Calculated properties

Lu2O3 [Ia-3] by LAK => volume 14.4 Å3/atom; vs experiment: volume 14.04 Å³/atom (diffraction)